Calculated properties

[PET-MAD-S 1.6 (machine-learned potential)] NiAs-type PtSn, +2.4% shear deformation between [11-20] and [1-100]: E_strained − E_unstrained = 0.947 meV atom⁻¹, τ = 0.667 GPa
[r2SCAN] TiV5Cr2 [I4/mmm] (remark: doubtful: a missing or small moment may come from starting with too little spin, or none): DOS within ~0.2 eV of E_F = 1.498 states/eV per atom
[PBEsol] Au3AsS4 [Pmn2_1]: volume = 23.9 Å^3/atom
[SevenNet-l3i5 (machine-learned potential)] Ir3Rh5 [P4/mmm] (remark: without LO-TO splitting): highest-frequency Γ mode without LO–TO splitting = 190 cm^-1
[r2SCAN+D3(BJ)] C3H6N8 [P-1], at a pressure of 1 GPa: lowest zone-centre optic mode frequency (negative when imaginary) = 57.79 cm^-1
[MVS] Mg2Hg2SSe3 [P3m1]: m_h* (harmonic average over directions) = 0.460 m0
[WC] HgTe (mercuric telluride) [P6_3/mmc]: calculated band gap = 0.00 eV [lab value: HgTe (F-43m): band gap = 0 eV (a semimetal, at an unstated temperature)]
[revTPSS] NbCoNiAl [F-43m], under biaxial strain of -0.5% in the (001) plane: DOS within ~0.2 eV of E_F = 0.812 states/eV per atom, average Fermi velocity = 2.494 10⁵ m/s, spin polarization around the Fermi energy = -47.57 %, largest atomic spin magnetic moment = 0.863 μB, E_strained − E_unstrained = 0.072 meV atom⁻¹, avg. in-plane stress (+ = tension) = -0.379 GPa
[PBEsol] Ta2O5 (tantalum(V) oxide) [C2/m], ε_[001] = +1.6%, uniaxial: effective mass of electrons = 0.72 m0
[LAK] Sn2H2Cl4 [P2_1/c] (remark: doubtful): effective mass of electrons = 1.47 m0
[HSE06] WMoO6 [P3m1], P3m1-ordered, unlike-pair fraction 67%: formation energy per atom = -2.01 eV/atom
[r2SCAN] Mn2FeGa [F-43m] (remark: doubtful): formation energy per atom = 0.04 eV/atom
[SevenNet-l3i5 (machine-learned potential)] PbRhF6 [R-3]: C44 = 20.94 GPa, Hill-averaged Poisson ratio = 0.240, speed of sound (longitudinal, polycrystalline) = 2.514 km s⁻¹, isotropic aggregate V_S = 1.470 km s⁻¹, Θ_D (elastic) = 190.3 K
[r2SCAN] Sn6S2PoTe3 [C2/m], ε_[010] = +1.5%, uniaxial: R(589 nm) = 66.54 %, refractive index n (λ = 589 nm) = 4.151, extinction coefficient k at 589 nm = 4.806, refractive index n (λ = 193 nm) = 1.230, extinction coefficient k at 193 nm = 1.517
[HSE06] 15R-zinc(II) sulfide [R3m]: effective mass of electrons = 0.20 m0 [lab value: ZnS (phase not stated): electron mass = 0.28 m_e (300 K)]
[r2SCAN+SOC] Ba2UMnS6 [Fm-3m], +0.5% uniaxial strain along [110]: calculated band gap = 0.26 eV